First-principles data

crystal & symmetry & system & functional & remark & average volume per atom [Å³ per atom] & expt. \\
\hline
Ni3Li & Pmm2, No. 25 & - & DFT-LDA & - & 10 & - \\
Ca3MgSi6 & Pm, No. 6 & - & HISS & - & 24 & - \\
LuZrN2 & P4/mmm & - & DFT-LDA & - & 12 & - \\
c-HfO2 & - & - & HSE12 & - & 11 & volume = 11.15 Å³/atom (diffraction) \\
ScCrC2 & P4/nmm, No. 129 & - & mBEEF & - & 10 & - \\
Zr2WTi2C5 & R3m & R3m order with 12% unlike pairs & DFT (PBEsol) & - & 11 & - \\
TiTaPt2AlCu3 & Pmm2 & -2% biaxial strain in the (001) plane & DFT (PBEsol) & - & 14 & - \\
Mo2W7 & P-3m1, No. 164 & - & r2SCAN meta-GGA & - & 16 & - \\
La2AsN & P4/mmm, No. 123 & - & PBEsol+D3(BJ) & - & 23 & - \\
Rh3Pt4 & Immm, No. 71 & +2.4% [001] uniaxial strain & PET-MAD-S 1.6 (machine-learned potential) & - & 15 & - \\
Fe3Co4Ni5 & P4/mmm, No. 123 & - & DFT (PBEsol) & - & 11 & - \\
FeS & P-6m2, No. 187 & - & PET-OMat-S (machine-learned potential) & not the ground state & 14 & FeS (P-62c): volume = 15.11 Å³/atom (diffraction) \\
Mg3Cd2ZnSe6 & P-4m2, No. 115 & - & r2SCAN meta-GGA & - & 26 & - \\
monoclinic Cr3Te4 & - & - & DFT (PBEsol) & - & 23 & - \\
BaGa4O7 & Pmn21, No. 31 & (001) plane strained biaxially by -1% & r2SCAN meta-GGA & - & 14 & - \\
TiMo2TaS8 & P-6m2 & - & vdW-DF3-opt1 & - & 18 & - \\